Simulation summary

According to HSE06 with spin-orbit coupling, orthorhombic calcium metaniobate (space group Pbcn) (on the r2SCAN structure) has a calculated minimum direct band gap of 5.42 eV.
At the SCAN level, chalcopyrite zinc tin arsenide shows a calculated minimum direct band gap of 0.11 eV. In the lab, it shows a band gap of 0.73 eV (chalcopyrite, 300 K).
According to HSE06+D3, ScPd (space group Pm-3m) has an E_form of -1.03 eV/atom. When it is measured, the formation enthalpy is -179 kJ/mol.
At the G₀W₀@r²SCAN level, monoclinic Ba2B6O9(OH)4 (space group P21) (on the r2SCAN structure) shows a calculated minimum direct band gap of 8.69 eV.
At the SCAN level, cubic potassium tetracyanomercurate (space group Fd-3m) shows a volume of 23.5 Å³ per atom. Experiment gives it a volume of 23.61 Å³/atom (diffraction).
According to rev-vdW-DF2, rock salt potassium chloride has an aggregate shear modulus of 10.5 GPa, an isotropic Young's modulus of 26.7 GPa, a polycrystalline Poisson's ratio ν of 0.269, an elastic stiffness c11 of 47.8 GPa, an elastic stiffness c12 of 5.0 GPa and an elastic stiffness c13 of 5.0 GPa. Experimentally, it has a shear modulus of 9.4 GPa (sylvite, single crystal, 298 K), a Young's modulus of 24.1 GPa, a Poisson's ratio of 0.278 (rock salt, 295 K, Hill average from single-crystal elastic constants, ultrasonic pulse), a C11 of 40.5 GPa (sylvite, single crystal, 298 K) and a C12 of 7.11 GPa (NaCl type, single crystal, 298 K, adiabatic).
At the vdW-DF3-opt2 level, beta-sodium ferrite shows an E_form of -1.65 eV/atom. Experiment gives it a formation enthalpy of -698.3 kJ/mol (orthorhombic, 298 K).
At the r²SCAN+D4 level, InBr (space group Cmcm) shows a calculated bandgap of 1.13 eV. Experiment gives it a band gap of 2.13 eV (an indirect exciton gap, at 2 K, by wavelength-modulated absorption, on a single crystal).